First-principles data

At the PBEsol level, the (11-20) surface of Mg2Zn3S3Se2 (space group R3m) (3.9 Å film) shows an electron affinity (EA) of 3.37 eV.

At the LDA level, a Mo dopant on a Co site in Cr<sub>3</sub>Co<sub>3</sub>Ir<sub>2</sub> (space group P-6m2) (1 out of 9) shows a cell parameter a of 5.101 Å, a lattice constant c of 4.050 Å, a ⟨d<sub>NN</sub>⟩ (dopant site, 12-fold coordination) of 2.559 Å and a volume change per atom of 2.183 %.

Experimentally, SiO2 (P3121) has a volume of 12.58 Å³/atom (diffraction). According to r²SCAN, alpha-PbO2-type silica has a volume of 7.7 Å3/atom.

Experiment gives bulk InN (P63mc) a band gap of 0.7 eV (photoluminescence). At the HSE06 level, wurtzite indium nitride(10-10) (d<sub>slab</sub> = 9.2 Å) shows a calculated bandgap of 1.00 eV.

At the LDA level, the (11-20) surface of PbCdTe2 (space group R-3m) (4.4 Å film) shows an ionisation energy of 5.11 eV.

According to PBEsol, MgZn (space group Pmma) has a density of states N(E) averaged over approximately E<sub>F</sub> ± 0.4 eV of 0.256 states/eV per atom.

At the PBEsol level, La<sub>2</sub>Sb(1 0 0) (space group I4/mmm) (d<sub>slab</sub> = 7.0 Å) shows a density of states N(E) averaged over approximately E<sub>F</sub> ± 0.2 eV of 1.527 states/eV per atom.

According to PBE, TiAl (titanium aluminide) (space group P-6m2) has a density of states N(E) averaged over approximately E<sub>F</sub> ± 0.2 eV of 1.251 states/eV per atom and a mean Fermi speed of 2.948 10⁵ m/s.

At the rVV10 level, Ge<sub>3</sub>ZnO<sub>4</sub> (space group Pmm2) shows a ΔE<sub>f</sub> of -1.19 eV atom⁻¹.

At the PBE level, SnSi<sub>2</sub>O<sub>6</sub> (space group C2/c) shows a minimum interatomic distance of 1.621 Å.

At the PBEsol level, a two-dimensional (2D) nanosheet of Nb<sub>2</sub>Se<sub>3</sub>S (remark: doubtful: the cell and its end members may not have kept one structure) shows an enthalpy of mixing from the two-dimensional end members NbS<sub>2</sub> and NbSe<sub>2</sub> of the same structure type of -4.752 meV/atom.

According to HSE06@PBE, the (001) surface of BiPO4 (space group Cmcm) (14.4 Å film) has an ionisation energy of 8.25 eV.

At the WC level, LiCo<sub>3</sub>Fe<sub>3</sub>SiGe<sub>3</sub> (space group R3m) (remark: doubtful: it includes the strain energy of another functional's geometry) shows a ΔE<sub>f</sub> of -0.26 eV atom⁻¹.

When ZrO2 (phase not stated) is measured, the electron affinity is 2.4 eV. According to HSE06@PBE, monoclinic zirconia(0 1 0) (space group P2<sub>1</sub>/c) (d<sub>slab</sub> = 10.5 Å) has an electron affinity (EA) of 1.32 eV.

At the HSE06@PBE level, LiSiNO(1 0 0) (space group Pca2<sub>1</sub>) (d<sub>slab</sub> = 5.2 Å) shows a calculated bandgap of 4.81 eV.

According to PBEsol, a neutral native Te interstitial in ZrSiTe (zirconium silicon telluride) (space group P4/nmm) (supercell size: 24 atoms) has a maximum host-atom displacement of 2.249 Å.

At the r²SCAN level, NaCrSe<sub>2</sub>(11-20) (space group R-3m) (d<sub>slab</sub> = 5.6 Å) shows a maximum site-projected spin moment of 3.146 μB.

At the PBEsol level, Al<sub>5</sub>AsSb<sub>4</sub>(11-20) (space group R3m) (d<sub>slab</sub> = 8.6 Å) shows an ionisation energy of 4.97 eV.

At the HSE06@PBE level, a sheet of Sn2SeTe (space group P21/m) (2 layers) shows an electron affinity (EA) of 3.31 eV.

Measurements on HfO2 (phase not stated) find an electron affinity of 2.7 eV. According to HSE06@PBE, ferroelectric orthorhombic hafnium oxide(1 0 0) (d<sub>slab</sub> = 7.8 Å) has an electron affinity (EA) of 2.53 eV.

According to PBEsol, RbMnTe<sub>2</sub> (space group I-4m2) has a density of states N(E) averaged over approximately E<sub>F</sub> ± 0.2 eV of 0.398 states/eV per atom, a mean Fermi speed of 3.922 10⁵ m/s, a spin polarization near the Fermi level of 100 % and a maximum site-projected spin moment of 3.756 μB.

At the PBEsol level, InAlAsP (space group Cm) shows a ΔE<sub>f</sub> of -0.33 eV atom⁻¹.

At the PBE level, a N dopant on a C site in TaNbC (space group C2/m) (+1.5% biaxial strain in the (11-20) plane, 1/8 doping) shows a cell parameter a of 5.505 Å, a lattice parameter b of 3.097 Å, a lattice constant c of 10.09 Å, a ⟨d<sub>NN</sub>⟩ (dopant site, 6-fold coordination) of 2.208 Å and a volume change per atom of -0.211 %.

According to PBE, In<sub>4</sub>PAs<sub>2</sub>Sb (space group Amm2) has a cell parameter a of 4.413 Å, a lattice parameter b of 8.854 Å and a lattice constant c of 12.48 Å.

According to PBE, SnGeO<sub>4</sub>(0 1 0) (space group Cmmm) (d<sub>slab</sub> = 13.1 Å) has an electron affinity (EA) of 6.41 eV.

At the PBEsol level, MoFeAl<sub>6</sub> (space group C2/m) shows a density of states N(E) averaged over approximately E<sub>F</sub> ± 0.2 eV of 0.551 states/eV per atom.

At the r2SCAN+D4 level, Ga<sub>2</sub>Al<sub>2</sub>Se<sub>3</sub>S (space group P3m1) shows a calculated widest band gap in the vicinity of the Fermi level of 1.517 eV and a calculated HOMO-LUMO energy gap ΔE<sub>HL</sub> of 1.517 eV.

At the PET-MAD-S 1.6+D3(BJ) (machine-learned potential) level, a two-dimensional (2D) nanosheet of BiSb<sub>5</sub>Te<sub>9</sub> (space group Cm) (2 ML) shows an energy of cleavage of 0.35 J m⁻².

At the PBE0 level, the (11-20) surface of In4AlP3Sb2 (space group R3m) (8.6 Å film) shows a calculated lowest direct band-gap energy E<sub>dir</sub> of 2.334 eV.

At the MACE-MPA-0 (machine-learned potential) level, FePtNi<sub>2</sub> (space group Imma) shows a lowest ω<sub>opt</sub>(Γ) (< 0 if imaginary) of 74.86 cm^-1.

At the PBE level, the (001) surface of Cu (space group Fm-3m) (7.1 Å film) shows a density of states N(E) averaged over approximately E<sub>F</sub> ± 0.2 eV of 0.363 states/eV per atom.

According to LDA, the (10-10) surface of wurtzite BP (space group P63mc) (8.3 Å film) has an electron affinity (EA) of 4.69 eV.